cubic Cu3AgI4 [P-43m]
functional: HSE
computed band gap: 2.5 eV

rhombohedral Sn2AsI [R-3m]
functional: PET-OMat-S (machine-learned potential)
volume per atom: 32 Å^3/atom

rutile tin dioxide [P42/mnm], uniaxially strained by +0.75% along [100]
functional: PW91
volume per atom: 13 Å^3/atom
observed: unstrained SnO2 (P42/mnm): volume = 11.91 Å³/atom (diffraction)

InGaO3 [I4/mcm], at 6 GPa
functional: SevenNet-l3i5 (machine-learned potential)
volume per atom: 11 Å^3/atom
observed: InGaO3 (P63/mmc) at ambient pressure: volume = 11.42 Å³/atom (diffraction)

Ni6Si2Ge [P-6]
functional: PET-OMat-S (machine-learned potential)
C44: 103.1 GPa

Ga3AlAs4 [P-4m2]
functional: PET-MAD-S 1.6 (machine-learned potential)
Hill shear modulus: 40.28 GPa
VRH-averaged elastic modulus E: 100.1 GPa
Poisson's ratio νH in the Hill approximation: 0.242
hardness (Vickers, empirical estimate): 6.082 GPa
polycrystalline longitudinal sound velocity: 4.931 km s⁻¹
shear sound speed (polycrystalline): 2.877 km s⁻¹

W2MoS4Se2 [P3m1], +1% uniaxial strain along [0001]
functional: PBE+D3(BJ)
volume per atom: 18 Å^3/atom

tetragonal YBaCuRuO5 [P4mm]
functional: PET-OMat-S (machine-learned potential)
volume per atom: 13 Å^3/atom